Computed values

Ca3Bi2O6 in P21/c was studied in r2SCAN, where its theoretical smallest direct band-gap energy E_g,dir equals 3.58 eV.
Hf3CN2F10 in C2/m was studied in r²SCANh, where its theoretical smallest direct band-gap energy E_g,dir equals 4.78 eV, its theoretical E_g^SOC equals 4.75 eV, its crystal density equals 4.61 g/cm3 and its energy above the convex hull of competing phases equals 51 meV per atom.
Within HSE06, LaBi2Te4I in R3m is found to have a theoretical smallest direct band-gap energy E_g,dir of 1.36 eV.
AlAgNa4Te4 in Pbca was studied in HSE06, where its theoretical smallest direct band-gap energy E_g,dir equals 2.60 eV.
Within HSE06, triclinic W2La2O9 is found to have a theoretical smallest direct band-gap energy E_g,dir of 4.51 eV.
Within r²SCAN+U, MgNiP2O7 in P21 is found to have a theoretical smallest direct band-gap energy E_g,dir of 3.43 eV.
InCsSi7Te12 in P1 was studied in HSE06, where its theoretical smallest direct band-gap energy E_g,dir equals 2.52 eV, its theoretical E_g^SOC equals 2.31 eV, its crystal density equals 3.32 g/cm3 and its energy above the convex hull of competing phases equals 31 meV per atom.
Ti4La2O11 in P31c was studied in HSE06, where its theoretical smallest direct band-gap energy E_g,dir equals 3.95 eV and its theoretical E_g^SOC equals 3.93 eV.
As measured, AgTaO3 (perovskite type) has a density of 9.244 g/cm³ (X-ray cell volume). AgTaO3 (silver tantalate) in R-3c was studied in HSEsol, where its theoretical smallest direct band-gap energy E_g,dir equals 3.42 eV, its crystal density equals 9.47 g/cm3 and its energy above the convex hull of competing phases equals 4 meV per atom.
In experiments on MoO3 (orthorhombic alpha-MoO3, Pnma), the smallest direct gap is 3.2 eV (nanostructure, diffuse reflectance spectroscopy). Within HSE06, MoO3 (molybdic oxide) in R-3 is found to have a theoretical smallest direct band-gap energy E_g,dir of 3.39 eV.
NbNOF6 in P-1 was studied in HSE06, where its theoretical smallest direct band-gap energy E_g,dir equals 5.24 eV.
GaO4N in Pca21 was studied in HSE06, where its theoretical smallest direct band-gap energy E_g,dir equals 4.88 eV.
Within HSE06+D3, AlSbSiO5 in C2/c is found to have a theoretical smallest direct band-gap energy E_g,dir of 3.26 eV, a theoretical E_g^SOC of 3.23 eV, a crystal density of 4.97 g/cm3 and an energy above the convex hull of competing phases of 94 meV per atom.
Bi8SiF6 in I4mm was studied in HSE06, where its theoretical smallest direct band-gap energy E_g,dir equals 0.51 eV.
Within r²SCANh, Ga5As3S3 in Pmm2 is found to have a theoretical smallest direct band-gap energy E_g,dir of 1.83 eV, a crystal density of 4.44 g/cm3 and an energy above the convex hull of competing phases of 21 meV per atom.
BeZnTe2 in P-4m2 was studied in HSE06, where its theoretical smallest direct band-gap energy E_g,dir equals 2.53 eV.
Within HSE06, BaXeF8 in P422 is found to have a theoretical smallest direct band-gap energy E_g,dir of 4.52 eV and a theoretical E_g^SOC of 4.20 eV.
Within HSE06, Al2InF7 in Pmc21 is found to have a theoretical smallest direct band-gap energy E_g,dir of 3.76 eV.
Ca2OBr2 in P21/c was studied in HSE06, where its theoretical smallest direct band-gap energy E_g,dir equals 5.44 eV.
Within HSE06, MgHgZnP2 in I41/acd is found to have a theoretical smallest direct band-gap energy E_g,dir of 1.20 eV.
Ga3AsS3 in Cm was studied in r²SCAN+rVV10, where its theoretical smallest direct band-gap energy E_g,dir equals 1.80 eV.
Within HSEsol, TaMg2N3 in C2/c is found to have a theoretical smallest direct band-gap energy E_g,dir of 2.09 eV, a crystal density of 7.44 g/cm3 and an energy above the convex hull of competing phases of 14 meV per atom.
Within HSE06, full-Heusler TiRu2Si is found to have a theoretical smallest direct band-gap energy E_g,dir of 1.25 eV.
Mg5BaAs4 in P-3m1 was studied in HSE06, where its theoretical smallest direct band-gap energy E_g,dir equals 1.76 eV.
In3W2Se7 in P-6 was studied in HSE06, where its theoretical smallest direct band-gap energy E_g,dir equals 1.77 eV.
Bi3LaGe3Se3S9 in Cc was studied in HSE06, where its theoretical smallest direct band-gap energy E_g,dir equals 2.41 eV.
Within HSE06, SnCdI6 in R3 is found to have a theoretical smallest direct band-gap energy E_g,dir of 1.75 eV.
Within HSE06, (NO)(AsF6) in R3 is found to have a theoretical smallest direct band-gap energy E_g,dir of 5.18 eV.
In experiments on CdO (Fm-3m), the smallest direct gap is 2.28 eV, the optical gap is 2.5 eV (direct) and the density is 8.15 g/cm³ (293 K, crystalline). CdO in Fm-3m was studied in HSE06, where its theoretical smallest direct band-gap energy E_g,dir equals 2.27 eV, its theoretical E_g^SOC equals 0.88 eV, its crystal density equals 8.18 g/cm3 and its energy above the convex hull of competing phases equals -302 meV per atom.
Within HSE06, BiLiS2 in Pnma is found to have a theoretical smallest direct band-gap energy E_g,dir of 2.40 eV and a theoretical E_g^SOC of 1.86 eV.
When SmTaO4 (C2/c) is measured, the optical gap is 3.68 eV (diffuse reflectance). Within HSE06, SmTaO4 (samarium tantalate) in Cmc21 (remark: 4f levels left out) is found to have a theoretical smallest direct band-gap energy E_g,dir of 5.29 eV.
Within HSE06+D3, TaZrN3 in R-3 is found to have a theoretical smallest direct band-gap energy E_g,dir of 2.76 eV and a crystal density of 8.84 g/cm3.